First-principles data

Calculations on BaHN (Pnma) with r2SCAN+D3(BJ) yield a volume of 17 A^3/atom.

Calculations on Sc4Si3 (I-43d) with HSE yield a volume of 20 A^3/atom.

With PET-OMAD-S (machine-learned potential), we obtain for PbMgSeTe (R3m) an elastic modulus C$_{44}$ of 30.51 GPa, a Poisson's ratio (Voigt–Reuss–Hill average) of 0.280, a longitudinal sound velocity v$_{l}$ (polycrystalline) of 3.479 km s⁻¹, a transverse acoustic velocity v$_{T}$ in polycrystalline form of 1.923 km s⁻¹ and a Debye temperature Θ$_{D}$ from the average sound velocity of 213.0 K.

Calculations on MgV$_{2}$O$_{6}$ (C2/m) (-3.6% uniaxial strain along [100], other dimensions held) with GGA-PBEsol (remark: doubtful: a label or description may not fit the structure that was computed) yield a mean NN distance of 1.730 Å, a d$_{min}$(Mg–first shell) of 2.002 Å and a d$_{max}$ from Mg to its first coordination shell of 2.185 Å.

With optB86b-vdW, we obtain for MgRhN (P4/mmm) a volume of 12 A^3/atom.

Calculations on anticotunnite Li$_{2}$O (+0.8% uniaxial strain along [100]) with GGA-PBEsol (remark: without LO-TO splitting) yield a highest phonon wavenumber at q = 0 (without LO–TO splitting) of 666 cm^-1. In the lab, unstrained Li2O (antifluorite, Fm-3m) shows a highest zone-centre phonon of 520 cm⁻¹ (powder, Raman spectroscopy).

Calculations on NbMoSi$_{4}$ (C2/m) with r²SCAN yield a volume of 14 A^3/atom.

Calculations on InGa$_{2}$Al$_{3}$N$_{6}$ (P3m1) with DD-RSH-CAM yield a calculated E$_{gap}$ of 3.1 eV.

With HSE06+D3(BJ), we obtain for SnPt$_{3}$S$_{6}$Se$_{2}$ (P3m1) a calculated E$_{gap}$ of 0.5 eV.

Calculations on AlSe (P6$_{3}$/mmc) with PET-OMAD-S (machine-learned potential) (remark: doubtful: it includes the strain energy of another functional's geometry) yield an energy relative to the R3m phase of 233.8 meV atom⁻¹.

With HSE03, we obtain for NiCo4 (I4/m) a volume of 11 A^3/atom.

With GGA-PBEsol, we obtain for Rb$_{2}$LiIrBr$_{6}$ (P$\bar{3}$m1) (-1.2% biaxial strain in the (11-20) plane) an energy relative to the unstrained structure of 0.684 meV atom⁻¹ and an avg. in-plane stress (+ = tension) of -0.316 GPa.